First-principles data

Crystal & Space group & Case & Method & Remark & Result & measured \\
\hline
B3 aluminium phosphide & - & - & PBEsol & - & isotropic Poisson ratio (VRH) 0.275; polycrystalline longitudinal sound velocity 7.936 km/s; polycrystalline shear wave velocity 4.421 km/s; θ$_{D}$ from the mean sound velocity 536.1 K & Debye temperature 687 K (300 K) \\
TaAl2B6 & R-3m & - & PBE & - & ΔH$_{f}$ -0.22 eV/atom & - \\
NaNS$_{3}$ & R$\bar{3}$c & - & PBEsol & - & ΔH$_{f}$ 0.02 eV/atom & - \\
InBN$_{2}$ & P$\bar{4}$m2 & - & GW (G0W0@PBEsol) & - & theoretical minimum direct band gap 1.675 eV & - \\
ordered Ga$_{0.5}$Al$_{0.5}$N & R3m & - & PBEsol & - & volume 10.9 Å3/atom & - \\
theta-tantalum mononitride & - & - & PET-OMat-S (machine-learned potential) & - & ΔH$_{f}$ -1.20 eV/atom & TaN (phase not stated): formation enthalpy -58.2 kcal/mol (298 K) \\
L12 zirconium trialuminide & - & - & LDA & without LO-TO splitting & top zone-centre optical mode 333 cm^-1 & - \\
BAlN$_{2}$ & P$\bar{4}$m2 & - & SevenNet-l3i5 (machine-learned potential) & - & volume 8.2 Å3/atom & - \\
Be$_{2}$HgP$_{2}$ & P$\bar{3}$m1 & - & optB88-vdW & - & ΔH$_{f}$ -0.04 eV/atom & - \\
rock-salt LiBr & Fm-3m & at 15 GPa & PET-OMAD-S (machine-learned potential) & - & polycrystalline longitudinal sound velocity 4.909 km/s; polycrystalline shear wave velocity 2.596 km/s; θ$_{D}$ from the mean sound velocity 350.1 K & LiBr (Fm-3m) at ambient pressure: transverse speed of sound 2.07 km/s (at 298 K); LiBr (NaCl structure, Fm-3m) at ambient pressure: longitudinal speed of sound 3.622 km/s (polycrystal, derived from elastic constants and density, VRH average); LiBr (NaCl type, Fm-3m) at ambient pressure: Debye temperature 267 K (298 K, diffraction, X-ray Debye-Waller factors) \\
HfNbCN & P4/mmm & - & PBEsol & without LO-TO splitting & top zone-centre optical mode 599 cm^-1 & - \\
strontium dichloride & Pnnm & - & HSE06@PBE & - & theoretical minimum direct band gap 6.726 eV & SrCl2 (Fm-3m): band gap 7.5 eV \\
CsK2La3S6 & C2/m & - & B3LYP & - & theoretical band gap E$_{g}$ 3.97 eV & - \\
KLiTe & P4/nmm & +2% uniaxial strain along [001] & PBEsol & - & mean lateral strain ε$_{lat}$ -0.554 % & - \\
hexagonal close-packed rhenium & - & pressure: 8 GPa & PET-OMAD-S (machine-learned potential) & - & K$_{0}$ 364 GPa & Re (P63/mmc) at ambient pressure: bulk modulus 370 GPa \\
AuCu3-type Pd$_{3}$Y & - & - & PBEsol & - & C$_{44}$ 79.83 GPa; isotropic Poisson ratio (VRH) 0.315; polycrystalline longitudinal sound velocity 4.751 km/s; polycrystalline shear wave velocity 2.469 km/s; θ$_{D}$ from the mean sound velocity 321.9 K & Debye temperature 312 K (polycrystal, calorimetric, low-temperature specific heat) \\